First-principles data

Experimentally, Al1 Pt1 (P213) has a formation enthalpy of -199.9 kJ/mol (quoted from the de Boer and Pretorius compilations). r²SCAN+rVV10 gives Al1 Pt1 (R-3m) a formation energy of -0.8 eV atom⁻¹. SCAN+rVV10 predicts that Fe3Ge (Fm-3m) (remark: doubtful) has a formation energy of -0.2 eV atom⁻¹. PBEsol+D3(BJ) gives ordered Mg0.25Hg0.75S0.5Se0.5 (Fmm2) (remark: doubtful: it includes the strain energy of another functional's geometry) a formation energy of -0.5 eV atom⁻¹. r²SCAN+D3(BJ) predicts that Mo2ReS4Se2 (Cm) has a formation energy of -0.7 eV atom⁻¹. DFT-HSE06 predicts that In1 Pd6 V1 (P4/mmm) (remark: doubtful) has a formation energy of -0.6 eV atom⁻¹. DFT-HSE06 gives Bi5 Cu4 Y2 (I4/mmm) a formation energy of -0.3 eV atom⁻¹. DFT-HSE06 predicts that Ag3 Au1 Zn1 (Cm) (Cm site ordering, fraction of unlike pairs = 56%) (remark: doubtful: it includes the strain energy of another functional's geometry) has a formation energy of -0.1 eV atom⁻¹. SCAN+rVV10 predicts that Fe2 Te1 (C2/m) (remark: doubtful: it includes the strain energy of another functional's geometry) has a formation energy of 0.0 eV atom⁻¹. DFT-r2SCAN predicts that In1 N2 Si1 Ti4 (P-6m2) has a formation energy of -1.3 eV atom⁻¹. PBEsol+D3(BJ) gives AgCuZnSiSe4 (I-4) (remark: doubtful: it includes the strain energy of another functional's geometry) a formation energy of -0.2 eV atom⁻¹. rev-vdW-DF2 predicts that ZrTiSe4 (P2/m) has a formation energy of -1.2 eV atom⁻¹. DFT-HSE06 gives Au3 Cu1 Zr2 (P4mm) (remark: doubtful: it includes the strain energy of another functional's geometry) a formation energy of -0.5 eV atom⁻¹. In experiments on AlFe0.5Ni0.5 (alloy, Pm-3m), the formation enthalpy is -89 kJ/mol (high-temperature direct synthesis calorimetry). DFT-HSE06 predicts that Al2 Fe1 Ni1 (P4/mmm) (remark: doubtful: it includes the strain energy of another functional's geometry) has a formation energy of -0.3 eV atom⁻¹. SCAN predicts that CuGa3As2Se2 (P-4m2) (remark: doubtful: it includes the strain energy of another functional's geometry) has a formation energy of -0.4 eV atom⁻¹. DFT-HSE06 gives Ac1 La1 Se1 Te3 Tl2 (Cm) (Cm site ordering, fraction of unlike pairs = 50%) a formation energy of -1.4 eV atom⁻¹. RPA@r²SCAN gives Co1 F6 Y1 (R-3) a formation energy of -3.1 eV atom⁻¹. DFT-PBEsol predicts that Mo3 Nb4 W2 (P-3m1) has a formation energy of -0.1 eV atom⁻¹. DFT-HSE06 gives Al1 Ga1 Hg1 Se3 Te1 (P1) a formation energy of -0.7 eV atom⁻¹. AM05 predicts that Al2 Ir1 Rh3 W2 (Cmmm) (remark: doubtful: it includes the strain energy of another functional's geometry) has a formation energy of -0.6 eV atom⁻¹. SevenNet-l3i5 (machine-learned potential) predicts that Al8 Pb1 (I4/mmm) has a formation energy of 0.1 eV atom⁻¹. When Ge1 Mg1 O3 (phase not stated) is measured, the formation enthalpy is -1208.3 kJ/mol (298 K). rev-vdW-DF2 predicts that Ge1 Mg1 O3 (P21/m) has a formation energy of -2.3 eV atom⁻¹. DFT-HSE06 gives Na1 S1 Se1 Y1 (R3m) (remark: doubtful: it includes the strain energy of another functional's geometry) a formation energy of -2.0 eV atom⁻¹. DFT-r2SCAN predicts that At1 I7 Sn4 (Cm) (remark: doubtful: it includes the strain energy of another functional's geometry) has a formation energy of -0.7 eV atom⁻¹. DFT-r2SCAN gives CoPtF6 (P-31c) a formation energy of -1.8 eV atom⁻¹. DFT-HSE06 predicts that Al4 Co3 Pt1 (Pmmm) (remark: doubtful: a missing or small moment may come from starting with too little spin, or none) has a formation energy of -0.6 eV atom⁻¹. DFT (LDA) gives Ca1 Cd1 O6 S1 Zn1 (R3) a formation energy of -1.8 eV atom⁻¹. DFT-HSE06 predicts that Ba1 Fe1 Ni1 O5 Y1 (P4mm) (remark: doubtful: it includes the strain energy of another functional's geometry) has a formation energy of -2.5 eV atom⁻¹. DFT-r2SCAN gives Ni6CuCo (P4/mmm) (remark: doubtful: it includes the strain energy of another functional's geometry) a formation energy of 0.0 eV atom⁻¹. MACE-MPA-0 (machine-learned potential) gives Pb1 Sn1 W6 (Pm-3) a formation energy of 0.6 eV atom⁻¹. BEEF-vdW predicts that Cu3 Hg1 Zn1 (C2/c) (remark: doubtful: it includes the strain energy of another functional's geometry) has a formation energy of 0.2 eV atom⁻¹. MACE-MPA-0 (machine-learned potential) predicts that Ag1 Br1 Pb1 Se1 (P4/nmm) (remark: doubtful: it includes the strain energy of another functional's geometry) has a formation energy of -0.2 eV atom⁻¹. r²SCAN+D3(BJ) gives Hf1 Nb1 Se2 Te2 (Cm) a formation energy of -1.0 eV atom⁻¹.